compound	space group	functional	computed band gap [eV]	experiment
Sr3ScSbSe3	P4/mmm, No. 123	HSE	0.5	-
PbHfO3	R-3c	r2SCAN+rVV10	3.2	PbHfO3 (perovskite, Pbam): band gap 3.4 eV (optical measurement)
CsLi2TlCl4	P-4m2, No. 115	HSE	4.9	-
Y2Ni2Al	Immm	r²SCAN	0.0	-
elpasolite K2NaScF6	Fm-3m	HSE06+D3	9.3	-
Cu4CdIn	F-43m, No. 216	r²SCAN	0.0	-
Mg2AsI	R-3m, No. 166	r²SCAN	2.6	-
CaMnCdP2	P21/m, No. 11	HSE	1.4	-
Ni4Bi13I6	Immm, No. 71	r2SCAN+rVV10	0.0	-
NbSeBr	P63mc, No. 186	HSE	1.2	-
Mg2C2AsN3	C2, No. 5	optB86b-vdW	2.1	-
ordered Hf0.5Ti0.5O2	Pca21, No. 29	r²SCAN	3.4	Hf0.5Ti0.5O2 (orthorhombic, Pbcn): optical gap 3.42 eV (nanostructure, nanocrystalline sputtered film, allowed indirect transition, optical transmission)